First-principles data

## AlIn5P4As2 (P3m1, No. 156), ε_biax = +1% in the (11-20) plane
DFT-PBEsol results
mean atomic volume: 26 Å³ per atom

## Pd3Co3FeMn (P4mm, No. 99), in the MnFeCo3Ni3 lattice
optB88-vdW results
electronic DOS in a window of about ±0.2 eV centered on the Fermi energy: 1.163 states/eV per atom
spin polarisation near the Fermi level: 25.21 %
largest local spin magnetic moment μ_spin: 2.709 μ_B

## PbCo2Mn (Fm-3m, No. 225)
DFT (LDA) results
remark: doubtful: it includes the strain energy of another functional's geometry
ΔHf: 0.3 eV/atom

## Pt9Fe7 (I4/mmm, No. 139)
DFT-PBEsol results
remark: not the ground state
ΔHf: -0.1 eV/atom

## RuHf4N4 (I4/m, No. 87)
PBEsol+DMFT results
largest persistent d-electron local moment in the paramagnet: 0.529 μ_B
instantaneous d-shell moment (maximum over sites): 1.515 μ_B
effective mass enhancement: 1.635

## Pd2Ti (I4/mmm, No. 139), pressurized to 10 GPa
DFT-PBEsol results
mean atomic volume: 14 Å³ per atom

## CuMnHf4 (P4/mmm, No. 123), uniaxially strained by -1% along [100]
DFT-PBEsol results
electronic DOS in a window of about ±0.2 eV centered on the Fermi energy: 1.274 states/eV per atom
spin polarisation near the Fermi level: -18.77 %
largest local spin magnetic moment μ_spin: 0.341 μ_B
energy difference ΔE with respect to the unstrained lattice: 0.890 meV per atom
stress along the uniaxial loading direction (positive for tension): -1.647 GPa

## UGeSe (I4/mmm), +1.5% uniaxial strain along [001]
PBEsol+SOC results
remark: doubtful
electronic DOS in a window of about ±0.2 eV centered on the Fermi energy: 1.463 states/eV per atom
largest local spin magnetic moment μ_spin: 1.308 μ_B
largest orbital moment magnitude on any atom: 1.822 μ_B
measured: unstrained UGeSe (UGeTe type, I4/mmm): ordered moment 0.3 μB (for U)

## VTiHf2O8 (Pmm2, No. 25)
DFT (LDA) results
net magnetic moment μ: 0.1 μ_B/atom

## CuBiS2 (R-3m)
DFT-PBEsol results
crystal density: 7.332 g/cc
mean nearest-neighbor separation: 2.611 Å
lattice parameter a: 3.841 Å
unit-cell parameter c: 17.90 Å
Cu-site bond length averaged over the 6 nearest neighbours: 2.540 Å
measured: CuBiS2 (emplectite, Pnma): density 6.38 g/cm³

## MgCaSr2Cl8 (Cmmm, No. 65), ε_biax = +1% in the (100) plane
DFT-HSE06 results
longest center-to-vertex distance in the Cl coordination polyhedron: 2.950 Å
perpendicular strain ε⊥ along the (100) normal: -0.554 %

## CuCrTa2 (P4/mmm, No. 123)
DFT-PBEsol results
mean atomic volume: 15 Å³ per atom

## Ag12In3Sn (P4/mmm)
DFT-PBEsol results
ΔHf: -0.1 eV/atom

## Sn6Si3C (I-4m2), at 1 GPa
DFT-r2SCAN results
lattice parameter a: 4.105 Å
unit-cell parameter c: 30.53 Å
crystal density: 5.220 g/cc
mean nearest-neighbor separation: 2.484 Å
minimum first-shell distance around Si: 2.414 Å
longest center-to-vertex distance in the Si coordination polyhedron: 2.569 Å

## Pt2CoIrSc4 (R-3m, No. 166)
MACE-MPA-0 (machine-learned potential) results
bulk modulus: 140 GPa

## C20H18 (C2, No. 5), ε_biax = +3.6% in the (001) plane
r2SCAN+D3(BJ) results
hole conductivity effective mass (directional harmonic mean): 3.145 m_e
energy difference ΔE with respect to the unstrained lattice: 0.516 meV per atom
mean in-plane stress (negative in compression): 0.266 GPa

## Ni7CoB4 (Amm2, No. 38)
DFT-PBEsol results
electronic DOS in a window of about ±0.4 eV centered on the Fermi energy: 0.712 states/eV per atom
spin polarisation near the Fermi level: -6.80 %
largest local spin magnetic moment μ_spin: 0.476 μ_B

## NaCaTlGe (F-43m)
rev-vdW-DF2 results
mean atomic volume: 25 Å³ per atom

## InSnAu2Co (P3m1, No. 156), ferromagnetic (0001) planes stacked antiferromagnetically
DFT-r2SCAN results
net magnetic moment μ: 0.0 μ_B/atom

## C7H7IN2O (P-1, No. 2)
r2SCAN+D3(BJ) results
arithmetic mean of the Voigt and Reuss shear moduli: 4.33 GPa
Young's modulus E in the Hill approximation: 11.49 GPa
isotropic Poisson ratio (VRH): 0.328

## Nb8Ru3Cu5 (P4mm)
DFT-r2SCAN results
electronic DOS in a window of about ±0.4 eV centered on the Fermi energy: 0.691 states/eV per atom
arithmetic mean of the Voigt and Reuss shear moduli: 55.75 GPa
Young's modulus E in the Hill approximation: 153.0 GPa
elastic stiffness coefficient c11: 302.7 GPa
elastic stiffness coefficient c12: 136.5 GPa
elastic stiffness coefficient c13: 165.8 GPa

## C10H5Cl2NO2 (P-1, No. 2), pressurized to 3 GPa
PET-OMat-S+D3(BJ) (machine-learned potential) results
mean atomic volume: 10 Å³ per atom
measured: C10H5Cl2NO2 (P-1) at ambient pressure: volume 11.82 Å³/atom (173 K, diffraction)

## C8H10N14O4 (P-1), -2% biaxial strain in the (001) plane
vdW-DF results
calculated direct band gap: 2.192 eV

## LaAsSb (P4/nmm, No. 129)
DFT-r2SCAN results
mean atomic volume: 28 Å³ per atom

## Pb4Ni3 (R-3m, No. 166)
MACE-MPA-0 (machine-learned potential) results
remark: without LO-TO splitting
highest phonon wavenumber at q = 0 (without LO–TO splitting): 167 cm⁻¹

## CuAu2La2 (C2/m, No. 12)
TASK results
electronic DOS in a window of about ±0.2 eV centered on the Fermi energy: 0.679 states/eV per atom

## PbCd2SiSb4 (I-42m, No. 121)
PET-OMat-S (machine-learned potential) results
ΔHf: 0.1 eV/atom

## TaLu2ScO7 (Cmcm, No. 63)
DFT-HSE06 results
calculated direct band gap: 4.549 eV

## FeCo3Se4S4 (C2/m, No. 12)
r2SCAN+rVV10 results
net magnetic moment μ: 0.2 μ_B/atom

## GeBiSbTe4, 2D slab
DFT (LDA) results
remark: doubtful
IP: 5.4 eV

## lithium hexafluoromolybdate(IV) (Li2MoF6) (P312, No. 149), ε_biax = -1% in the (0001) plane
rSCAN results
net magnetic moment μ: 0.2 μ_B/atom

## Hg2PbS3 (Cc, No. 9)
MS2 results
remark: doubtful: it includes the strain energy of another functional's geometry
ΔHf: -0.2 eV/atom